Computed values

crystal & space group & case & functional & remark & result & lab value \\
\hline
hexagonal La2O3 & #164 & Hf diffusing interstitially, +4 charge state & r2SCAN & - & migration barrier (within the (0 0 1) plane) 1.42 eV; upper bound on the migration barrier (in all three dimensions) 2.69 eV & - \\
ordered zinc blende SiGe & #216 & Br diffusing interstitially, +1 charge state & HSE06 & At the highest saddle the closed shell isn't the lowest electronic state & migration barrier (in all three dimensions) 1.95 eV & - \\
HgCN2 & #14 & (011) surface, terminated by Hg over N, C and N & r2SCAN+rVV10 & - & surface energy 0.5 J/m2 & - \\
rutile CrO2 & P42/mnm & (301) surface, ending in O over Cr & r2SCAN & - & moment within spheres of topmost atoms (Cr) 0.57 μB & - \\
monoclinic HfO2 & - & F_i-Ti_Hf complex & r2SCAN & Ti_Hf–F_i can rearrange into a lower defect & transition level above valence band (-1/-2) 3.50 eV; transition level above valence band (-2/-3) 4.57 eV & - \\
CoZr2 & #140 & (101) surface, terminated by Zr over Co & r2SCAN & - & work function 3.7 eV & - \\
Mn2MgSe3 & #71 & (010) surface, terminated by Mn2MgSe3 over Mn2MgSe3 & r2SCAN & - & moment within spheres of topmost atoms (Mn) 4.36 μB & - \\
Al2TeO6 & P42/mnm & (100) surface, ending in 3 O over Al2Te, from the bulk band edges & HSE06 & - & electron affinity 5.5 eV & - \\
Al12Co7 & #2 & (100) surface, terminated by Co over 2 Al & r2SCAN & - & surface energy 1.9 J/m2 & - \\
Bi2Ba2O2Se3 & #12 & - & r2SCAN+rVV10 & - & volume 26 Å³/atom & Bi2Ba2O2Se3 (P21/c): volume = 26.45 Å³/atom (295 K, diffraction) \\
β-SrCN2 & #166 & Si_N & r2SCAN with HSE06 band edges & further charges may be stable & transition level above valence band (+3/+1) 1.51 eV; transition level below conduction band (+3/+1) 2.88 eV; transition level above valence band (+1/0) 1.78 eV; transition level below conduction band (+1/0) 2.60 eV; transition level above valence band (0/-1) 2.55 eV; transition level below conduction band (0/-1) 1.83 eV & - \\
Cd(CH4N2S)2(SCN)2·2H2O & #2 & v_H, Wyckoff site 2i, x = 0.07, y = 0.38, z = 0.34 & HSE06 & further charges may be stable & transition level above valence band (+1/0) 0.69 eV; transition level below conduction band (+1/0) 4.05 eV; transition level above valence band (0/-1) 1.41 eV; transition level below conduction band (0/-1) 3.32 eV & - \\
CrH2P3O10·2H2O & #13 & - & r2SCAN+U+rVV10 & - & volume 10 Å³/atom & - \\
Ni3Mg2P & #166 & (01-12) surface, terminated by NiP over Mg and, on the other side, terminated by Mg over 2 Ni & r2SCAN & - & mean surface energy 1.50 J/m²; mean tensile surface stress averaged over directions 1.7 N/m & - \\
V6SrO11 & #194 & (0001) surface, terminated by SrVO3 over V and, on the other side, terminated by V over 4 O & r2SCAN & - & mean surface energy 0.94 J/m²; mean tensile surface stress averaged over directions 0.2 N/m & - \\
InCaF5 & #15 & F_i & r2SCAN with HSE06 band edges & - & unpaired electrons (charge +1) 0.00; unpaired electrons (charge 0) 1; unpaired electrons (charge -1) 0.00 & - \\